Experimentally, NaH3Se2O6 (P21/c) has an optical gap of 4.95 eV (α, single crystal, 293 K, optical absorption edge). Within G₀W₀@PBE, NaH3Se2O6 (P21/c) (on the r2SCAN structure) is found to have a calculated band gap Eg of 7.05 eV.
Experiment gives LaNi (Cmcm) a formation enthalpy of -49.6 kJ/mol (298 K, high temperature calorimetry). LaNi (Cmcm, orthorhombic) was studied in MS2, where its ΔEf equals -0.21 eV/atom.
Experiment gives Re2P (Pnma) a bulk modulus of 304 GPa (powder). Within HSE06+D3, Re2P (Pnma) is found to have an incompressibility of 368 GPa.
Measurements on BaMn2Sb2 (I4/mmm) find an ordered moment of 3.83 μB (tetragonal ThCr2Si2-type, single crystal, for Mn, 6 K, single-crystal neutron diffraction). BaMn2Sb2 (I4/mmm, tetragonal) was studied in r2SCAN, where its spin moment per Mn atom equals 4.15 Bohr magnetons.
Within G₀W₀@PBE, cubic strontium fluoride (Fm-3m, cubic) (at the r2SCAN geometry) is found to have a calculated band gap Eg of 10.78 eV.
When CrF2 (P21/c) is measured, the volume is 12.96 Å³/atom (diffraction). chromium(II) fluoride (P2_1/c, monoclinic) was studied in revPBE+D3 (remark: D3 may have made this false), where its atomic volume equals 13.4 A^3/atom.
In experiments on Zn (P63/mmc), the bulk modulus is 59.8 GPa (hcp, isothermal). Within r2SCAN+D3, Reuss's bound, as under hydrostatic pressure, hcp Zn (P63/mmc) is found to have an incompressibility of 79 GPa.
Experiment gives ZnO (P63mc) a zone-centre LO phonon of 574 cm⁻¹ (wurtzite, A1, bulk, Raman). Within HSE06+D3, zinc oxide is found to have a highest vibrational frequency at Γ including longitudinal-transverse optical splitting of 601 1/cm.